Computed values

Formula, Space group, Case, Theory, Remark, Result, experiment
antiperovskite Ca3PbO, -, "P replacing O, 1 in 7", PBEsol, -, substitution energy 4.97 eV, -
Mn2Co2Al3In, Fmmm, -, PET-OMat-S (machine-learned potential), -, bulk modulus 128 GPa, -
C49 titanium disilicide(001) slab, -, 7.1 Å film, PBEsol, -, work function 4.49 eV, TiSi2 (Fddd): work function = 3.95 eV
TiGe2O6, C2, "(001) surface, 5.8 Å film", PBE, -, computed smallest direct gap 2.516 eV, -
BaFe2S4, I4/m, "(100) surface, 7.3 Å film", r2SCAN, doubtful, work function 4.62 eV, -
indium(III) bromide, C2/m, -, r²SCAN+D3(BJ), -, volume 31.3 Å³/atom, volume = 30.33 Å³/atom (diffraction)
PbSnTe2(11-20) slab, R-3m, 9.0 Å film, CHGNet 0.3.0 (machine-learned potential), -, surface energy 0.12 J/m2, -
NiAs2O6, P-31m, "neutral As monovacancy, 27-atom cell", PBE, -, mean outward shift of the defect site's first shell of neighbours 0.122 Å; largest shift of a host atom 0.215 Å, -
Zn2HfO4, Fd-3m, "neutral O vacancy, 28-atom cell, from the pure elements", SevenNet-l3i5 (machine-learned potential), -, formation energy 5.58 eV, -
TaWN2, Imm2, -, MACE-MPA-0 (machine-learned potential), -, volume 10.3 Å³/atom, -
ScInAlGaO6, R3, -, PBEsol, -, energy of mixing from ScInGa2O6 and ScInAl2O6 in the R3 structure -1.401 meV/atom, -
PtAgIrAu3, P4mm, -, LDA, -, density of states within about 0.4 eV of the Fermi level 0.699 states/eV per atom; energy of mixing from PtAg2Au3 and PtIr2Au3 in the P4mm structure 70.74 meV/atom, -
IGZO(11-20) slab, R3m, 5.0 Å film, HSE06@PBE, -, computed band gap 2.64 eV, "bulk InGaZnO4 (R-3m): band gap = 3.27 eV (powder, optical gap)"
phenacite-type germanium(IV) nitride(0001) slab, -, 4.6 Å film, HSE06@PBE, -, electron affinity 5.36 eV, -
Nb2S5, Pmmn, "(010) surface, 7.5 Å film", PBE, doubtful: it includes the strain energy of another functional's geometry, surface energy 0.31 J/m2, -
Mg3ZnO4, -, "(100) film, about 8 Å thick", PBE, -, lattice constant a 4.268 Å; lattice constant b 8.558 Å; mean distance to the nearest neighbour 2.114 Å; height between the outermost atoms 6.545 Å, -
β-AuSe, C2/m, "(010) surface, 3.7 Å film", r2SCAN, -, density of states within about 0.2 eV of the Fermi level 0.200 states/eV per atom, -
Cd2Zn3O5, Cm, "S substituting for O (site 2 of 5), 1 in 15", MACE-MPA-0+D3(BJ) (machine-learned potential), -, substitution energy 1.47 eV, -
Zr5C2N3, R-3m, "S replacing C, 1 in 8", PET-OMAD-S (machine-learned potential), -, substitution energy 0.02 eV, -
NiTeSe, P3m1, -, r²SCAN+rVV10, -, lattice constant a 3.706 Å; lattice constant c 5.064 Å, -
W, Im-3m, "(111) surface, 15.6 Å film", r²SCAN+SOC, -, work function 4.32 eV, "work function = 4.47 eV (bcc, single crystal, (111) face, field emission retarding potential)"
Sn2Si2SSe7, P1, -, PET-MAD-S 1.6 (machine-learned potential), -, bulk modulus 21 GPa, -
W5Mo3, C2/m, -, PBEsol, -, lattice constant a 5.450 Å; lattice constant b 17.81 Å; lattice constant c 2.725 Å; β of the conventional cell 109.5 °, -
orthorhombic dinickel silicide(010) slab, -, 3.7 Å film, PBE, -, work function 4.88 eV, Ni2Si (Pnma): work function = 4.9 eV